Simulation summary

YTeBr [Pmmn], +1% biaxial strain in the (001) plane | rVV10 (remark: without LO-TO splitting) | ω_max(Γ) 187 cm⁻¹
gadolinium pyrosilicate [C2/m] | mTASK | largest single-site spin moment (m_max) 6.772 μ_B
IrNi [R-3m] | PBEsol | volume 12 Å³/atom
Ag2AlGaS2Te2 [P1] | PBEsol | volume 25 Å³/atom
Ti6PdPt [Pm-3], biaxially strained by +2.25% in the (110) plane | HSE06 | lowest zone-center optical phonon frequency (negative if imaginary) 119.7 cm⁻¹
Zr2SnS2Se4 [P3m1], -2.4% strain applied along the [11-20] axis | r2SCAN+D3(BJ) | calculated band gap 0.3 eV
germanium oxide [I4/m] | evGW0@PBEsol | calculated minimum direct band gap 5.592 eV [measured: GeO2 (rutile, P42/mnm): band gap 4.68 eV (10 K, optical absorption)]
Na4ZnAsP [R3m] | PBEsol | vL (polycrystal) 4.037 km s⁻¹ | S-wave velocity of the polycrystalline material 2.199 km s⁻¹ | Debye temperature (elastic) 247.9 K
BeZn4S4Se [R3m] | PBEsol (remark: without LO-TO splitting) | ω_max(Γ) 582 cm⁻¹
silver aluminum diselenide [P3m1], +0.75% strain applied along the [1-100] axis | HSE06 | calculated band gap 1.9 eV [measured: unstrained AgAlSe2 (chalcopyrite, I-42d): band gap 2.55 eV]
Ta6Zn2GaAl3 [C2] | AM05 (remark: doubtful: it includes the strain energy of another functional's geometry) | enthalpy of formation -0.2 eV/atom
hexagonal Ni3In, -0.8% strain applied along the [1-100] axis | r²SCAN | a 5.261 Å | c 4.191 Å | mass per unit volume 9.562 g cm⁻³ | mean nearest-neighbor separation 2.512 Å | shortest Ni–neighbor distance in the first coordination shell 2.471 Å | longest center-to-vertex distance in the Ni coordination polyhedron 2.833 Å [measured: unstrained Ni3In (Ni3Sn type, P63/mmc): a = 5.32 Å]
Mg2ScPd2 [C2/m] | PBEsol | enthalpy of formation -0.6 eV/atom
Ru2NiAl3 [P4/mmm] | r2SCAN+rVV10 | density of electronic states g(E) within roughly 0.2 eV on either side of the Fermi level 0.529 states/eV per atom
Rb2ZrClI3Br2 [Cm] | mBEEF | enthalpy of formation -1.8 eV/atom
silver aluminum disulfide [P-4m2] | HSE06 | volume 21 Å³/atom [measured: AgAlS2 (P3m1): volume 18.14 Å³/atom (diffraction)]